Calculated properties

PBE+D3 run on B4NP3 (Pmm2) finished: calculated bandgap = 0.8 eV
HSE06@PBE run on ordered Cd0.5Zn0.5Te (P3m1), under uniaxial strain of -3% in the [11-20] direction, other dimensions fixed finished: calculated bandgap = 1.3 eV
PBE+D3(BJ) run on AlClO (Pmmn) finished: calculated bandgap = 5.8 eV
r²SCAN run on Cl6CrTi, two-dimensional (2D) nanosheet finished: calculated bandgap = 0.4 eV
PBE+U run on CuOSSr (Pm) finished: calculated bandgap = 0.0 eV
SCAN run on TiTaWSi6 (P2), -3% uniaxial strain along [001] finished: calculated bandgap = 0.0 eV
MS2 run on La2O10Ti3Zn (I-4m2), biaxially strained by +1.6% in the (110) plane finished: calculated bandgap = 2.4 eV
PBE0@PBE run on O2Si (P6222), biaxially strained by +1.5% in the (0001) plane finished: calculated bandgap = 8.2 eV [experiment: unstrained O2Si (amorphous, fused silica): band gap 9.0 eV (298 K)]
PBE0@PBE run on In4SSeTe2, two-dimensional (2D) nanosheet finished: calculated bandgap = 2.3 eV
PBEsol run on MoN2Zr (P-6m2), (10-10) in-plane biaxial strain of +2%, no out-of-plane cell relaxation finished: calculated bandgap = 0.0 eV
HSE06 run on AlBi2O6Sc (R3) finished: calculated bandgap = 4.1 eV
HSE06@PBE run on GePbO2 (P4mm) finished: calculated bandgap = 1.7 eV
LDA run on MgSiPAs (R3m) finished: calculated bandgap = 0.0 eV
SCAN run on Ti2W3 (Fmmm), biaxially strained by -2.25% in the (010) plane finished: calculated bandgap = 0.0 eV
LDA (VWN) run on KMnF3 (P4/mmm), on the lattice of KFeF3 finished: calculated bandgap = 0.6 eV
HSE06@PBE run on PtRb2S2 (Immm), biaxially strained by +3% in the (001) plane finished: calculated bandgap = 2.2 eV
PBE run on HfGeO4 (Cmmm), on the lattice of HfSnO4 finished: calculated bandgap = 0.6 eV
HSE06@PBE run on MoS7TeW3, two-dimensional (2D) nanosheet finished: calculated bandgap = 2.2 eV
GW (G0W0 from PBE) run on BaO6SrTi2 (P4/mmm) finished: calculated bandgap = 3.1 eV [experiment: Ba0.5Sr0.5TiO3 (alloy, Pm-3m): optical gap 3.2 eV (film, spin-coated at 8000 rpm on Si, annealed at 850 C, Tauc plot from reflectance)]
GW (G0W0 from PBE) run on zinc-blende ZnS (F-43m), -0.8% uniaxial strain along [110] finished: calculated bandgap = 3.1 eV [experiment: unstrained ZnS (sphalerite, F-43m): band gap 3.6 eV]
HSE06@PBE run on fluorite CdF2 (Fm-3m) finished: calculated bandgap = 5.1 eV [experiment: band gap 7.8 eV (an indirect gap, at an unstated temperature)]
r2SCAN+rVV10 run on Nb4S7Se (Cm) finished: calculated bandgap = 0.0 eV
HSE06 run on HfS2Se2Sn, two-dimensional (2D) nanosheet, uniaxially strained in-plane by +1.6%, normal to a shortest lattice vector, remaining dimensions unchanged finished: calculated bandgap = 0.3 eV
GW (G0W0 from PBE) run on B3GaP4 (P-43m) finished: calculated bandgap = 1.1 eV